- W10CuAg (space group Immm): r²SCAN mean atomic volume 15.8 Å3/atom
- NaCaLuH₆ (space group P-6), at 5 GPa: mBEEF mean atomic volume 10.3 Å3/atom
- TiTaCr4 (space group F-43m), +2% biaxial strain in the (110) plane: HSE03+SOC mean atomic volume 13.5 Å3/atom
- V₃Zn₆Al₂Ga (space group C2/m), -0.75% biaxial strain in the (001) plane: HSE06 mean atomic volume 13.8 Å3/atom
- SrCd₂O₃ (space group P-3m1): LDA mean atomic volume 13.5 Å3/atom
- Ta₂TiWSi₄ (space group Pmm2): HSE06 mean atomic volume 15.2 Å3/atom
- Ta2Ti2Ir3Rh (space group Fmmm): HSE06 mean atomic volume 15.3 Å3/atom
- NbPt₂Cu (space group Pmmm): PBEsol mean atomic volume 14.6 Å3/atom
- CoSnSi (space group F-43m): PBEsol mean atomic volume 15.8 Å3/atom
- K₃NaN₄F₂ (space group Cm): PBEsol mean atomic volume 16.7 Å3/atom
- Ga₂AlBP₄ (space group Amm2), -4.5% uniaxial strain along [010]: LDA mean atomic volume 17.3 Å3/atom
- Ti4Cr4C3N (space group I4mm): BEEF-vdW mean atomic volume 10.8 Å3/atom
- BeCdSSe (space group R3m): PBEsol mean atomic volume 20.5 Å3/atom
- TiPdGe (space group F-43m), +1.5% biaxial strain in the (110) plane: HSE06 mean atomic volume 17.4 Å3/atom; vs experimental value: unstrained TiPdGe (P-62m): volume 15.52 Å³/atom (293 K, diffraction)
- Sn₂GeSTe₂ (space group P3m1), at 2 GPa: PET-MAD-S 1.6 (machine-learned potential) mean atomic volume 27.2 Å3/atom
- MnFeNiGa (space group Imm2): r²SCAN+rVV10 mean atomic volume 11.6 Å3/atom